GaAl2N3 (P-3m1, trigonal), biaxially strained by +1.2% in the (0001) plane | DFT (LDA) | computed Eg (direct): 2.263 eV [experiment: GaAl2N3 (alloy, P63mc): band gap 4.87 eV (film, optical transmittance and reflectance)]